Formula, Symmetry, Case, Theory, Remark, Mean atomic volume [A^3/atom], experiment
C3 Hf1 N3 Zr5, "Cm, No. 8", under biaxial strain of -3.6% in the (001) plane, PET-MAD-S 1.6 (machine-learned potential), -, 11.9, -
Pt1 Ta4 Ti5, "P4/mmm, No. 123", -, MACE-MPA-0 (machine-learned potential), -, 17.1, -
Al1 N1 Nb1, "P4/nmm, No. 129", -, r²SCAN, -, 12.2, -
Fe7 Mn1, "Fm-3m, No. 225", -, HSE12s, -, 13.7, -
Mn2PtPdNi2, P4/mmm, at 2 GPa, LDA, -, 12.2, -
MnSbS2Br, C2/m, -3% biaxial strain in the (001) plane, LDA, -, 20.7, unstrained MnSbS2Br (C2/m): volume = 23.38 Å³/atom (diffraction)
Bi3As5Te6, Pm, -1% biaxial strain in the (001) plane, GGA-PBEsol, -, 28.0, -
Ge1 In2 O5 Zn1, "P3m1, No. 156", -, r²SCAN+rVV10, -, 12.5, -
WTa3Se8, P-6m2, -, r²SCAN+D3(BJ), -, 21.8, -
O7 Sc2 Sr3, "I4/mmm, No. 139", under biaxial strain of +1.5% in the (001) plane, MACE-MPA-0 (machine-learned potential), -, 15.1, -
Cu6 Ni1 Pt3 Sc6, "P-6, No. 174", at 6 gigapascals, GGA-PBEsol, -, 15.6, -
Hf2SnS5Se, P3m1, -1.5% biaxial strain in the (0001) plane, r²SCAN+D3(BJ), -, 22.4, -
C5H3Cl2HgI2N, "C2/c, No. 15", -, r²SCAN+D3(BJ), -, 19.5, "volume = 19.44 Å³/atom (110 K, diffraction)"
chalcopyrite CuGaSe2, "I-42d, No. 122", under biaxial strain of -1.6% in the (110) plane, HSE06, -, 21.7, "unstrained CuGaSe2 (I-42d): volume = 21.76 Å³/atom (293 K, diffraction)"
Al2 As1 In3 N2 P2, "Pm, No. 6", -, GGA-PBEsol, -, 19.3, -
Al2 Se1 Sn1, "I-42d, No. 122", at 4 gigapascals, BEEF-vdW, -, 26.0, -
TiNbSi4, C2/m, -1.5% biaxial strain in the (001) plane, r²SCAN, -, 14.3, -
B2 Ga5 N8 Sc1, "P3m1, No. 156", -, GGA-PBEsol, -, 10.4, -
Pb2Cd5SeTe6, R3m, -, MACE-MPA-0 (machine-learned potential), -, 29.9, -
Au1 Co2 Cu1 Sn4, "P-3m1, No. 164", -, r²SCAN, -, 18.4, -
Mg3 O4 Zn1, "Pmmm, No. 47", under biaxial strain of -1% in the (100) plane, rigid-ion Morse (force field), -, 9.3, -
Mg2Hg4Se5S, P1, -, r²SCAN, -, 27.8, -
orthorhombic Cu2GeSe3, Imm2, -, r²SCAN, -, 21.6, "Cu2GeSe3 (Cc): volume = 21.48 Å³/atom (293 K, diffraction)"
Ga1 In3 S1 Se2 Te1, "P2/m, No. 10", -, r²SCAN+D3(BJ), -, 29.0, -
Cr1 Fe2 Ru1, "P4mm, No. 99", -, PET-OMat-S (machine-learned potential), not the ground state, 12.2, -
Pb2 S1 Sn4 Te5, "P3m1, No. 156", uniaxial strain ε = -3% along [11-20], MACE-MPA-0 (machine-learned potential), -, 32.1, -
As1 B2 In4 P5, "P3m1, No. 156", -, GGA-PBEsol, -, 21.0, -
C4 Hf2 Sc1 V1, "P2/m, No. 10", under biaxial strain of -3% in the (010) plane, GGA-PBEsol, -, 10.8, -
β-GaSe, -, uniaxial strain ε = +1% along [11-20], rev-vdW-DF2, -, 25.2, unstrained GaSe (P63/mmc): volume = 24.13 Å³/atom (diffraction)
B2 CoGa, Pm-3m, +0.75% biaxial strain in the (111) plane, r²SCAN+rVV10, -, 11.5, unstrained CoGa (Pm-3m): volume = 11.98 Å³/atom (diffraction)
Mg4 S5 Zn1, "R3m, No. 160", uniaxial strain ε = -0.75% along [11-20], r²SCAN, -, 21.9, -
C4 Hf3 Mo1, "I4/mmm, No. 139", -, r²SCAN, -, 11.9, -